{"formula": "BaSnF4", "sg": "Amm2", "case": "on the lattice of BaGeF4", "xc": "LDA (VWN)", "calculated minimum direct energy gap [eV]": 4.131}
{"formula": "rhombohedral Al1 Li1 Se2", "sg": "#166", "xc": "BEEF-vdW", "calculated minimum direct energy gap [eV]": 2.050, "measured": "Al1 Li1 Se2 (Pna21): band gap 3.6 eV (powder, optical band gap)"}
{"formula": "BaO2", "sg": "Cmcm", "case": "-3.6% uniaxial strain along [010]", "xc": "B3LYP", "calculated minimum direct energy gap [eV]": 4.730}
{"formula": "tetragonal C1 Ga2 S1", "sg": "#115", "case": "in the Al2CS lattice", "xc": "PBE0", "calculated minimum direct energy gap [eV]": 3.668}